Simulation summary

According to r2SCAN+rVV10, NaSb2Te4 (#166) has a ΔHf of -0.32 eV per atom.
At the r²SCAN level, Ac4GaSi3 (actinium gallium silicide) (#25) shows a ΔHf of -0.64 eV per atom.
At the r2SCAN+rVV10 level, NdSiS3 (#14) shows a ΔHf of -1.59 eV per atom.
At the r2SCAN+U level, LiCuV2O6 (R3) shows a ΔHf of -2.11 eV per atom.
At the r²SCAN level, CaCo2Si3 (I4/mmm) shows a ΔHf of -0.37 eV per atom.
According to r²SCAN, TiGe (titanium germanide) (#62) (no spin) has a ΔHf of -0.63 eV per atom.
According to r2SCAN+rVV10, ZnSnAsP (Cc) has a ΔHf of -0.26 eV per atom.
According to r²SCAN, La2IrAu intermetallic (#11) has a ΔHf of -0.88 eV per atom.
At the r2SCAN+rVV10 level, Al2CS (I-42d) shows a ΔHf of -0.72 eV per atom.
According to r2SCAN+U, Mg2FeO4 (magnesium iron oxide) (#65) has a ΔHf of -2.30 eV per atom.
According to r²SCAN, Zr3MoRuGa (P3m1) has a ΔHf of -0.44 eV per atom.
At the r²SCAN level, Ga4SnSb2Te (#82) shows a ΔHf of -0.21 eV per atom.
According to r2SCAN+rVV10, AlTe (aluminum telluride) (#194) has a ΔHf of -0.44 eV per atom.
According to r2SCAN+rVV10, chalcopyrite MgSnAs2 has a ΔHf of -0.40 eV per atom.
According to HSE06+D3, Bi2SnTe4 (R-3m) has a ΔHf of -0.28 eV per atom. Experimentally, Bi2SnTe4 (R-3m) has a formation enthalpy of -170.5 kJ/mol, or -0.2524 eV/atom (298 K, EMF).
According to r2SCAN+rVV10, CuMn3Cl8 (C2/m) has a ΔHf of -1.43 eV per atom.
According to r²SCAN, ordered Hf0.125Ti0.875N (#225) has a ΔHf of -1.92 eV per atom.
According to r²SCAN, Li3Sr3Ni4N4 (lithium strontium nickel nitride) (#71) has a ΔHf of -0.57 eV per atom.
According to r²SCAN, Sc3Pd7Si4 (scandium palladium silicide) (#12) has a ΔHf of -0.90 eV per atom.
According to r²SCAN, Ba6In2O (P21/c) has a ΔHf of -0.91 eV per atom.
At the r²SCAN level, Sr2PtGe2 (strontium platinum germanide) (#71) shows a ΔHf of -0.79 eV per atom.
According to r2SCAN+rVV10, ordered CdTe0.875S0.125 (#216) has a ΔHf of -0.54 eV per atom.
According to r²SCAN, Na2MnCo2 (Immm) has a ΔHf of 0.57 eV per atom.
At the r²SCAN level, Mn2Fe3Al3 (Immm) shows a ΔHf of -0.18 eV per atom.
According to HSE06, KLaTe2 (potassium lanthanum telluride) (#166) has a ΔHf of -1.71 eV per atom.
At the r²SCAN level, YPd4 (Imma) shows a ΔHf of -0.67 eV per atom.
According to rev-vdW-DF2, LiBO2 (I-42d) has a ΔHf of -2.52 eV per atom. Measurements on LiBO2 (P21/c) find a formation enthalpy of -2.6745 eV/atom (298.15 K).
According to r²SCAN, AuCu3-type YSn3 has a ΔHf of -0.40 eV per atom. When it is measured, the formation enthalpy is -209.2 kJ/mol (calorimetry).
At the r²SCAN level, Mn3Ga2Al2 (C2/m) shows a ΔHf of -0.23 eV per atom.
According to r²SCAN, Na3Ba2Si2 (sodium barium silicide) (#65) has a ΔHf of -0.28 eV per atom.
At the r²SCAN level, ScPt6Sn intermetallic (#225) shows a ΔHf of -0.74 eV per atom.
At the r2SCAN+rVV10 level, Ba2MgIn3 intermetallic (#8) shows a ΔHf of -0.55 eV per atom.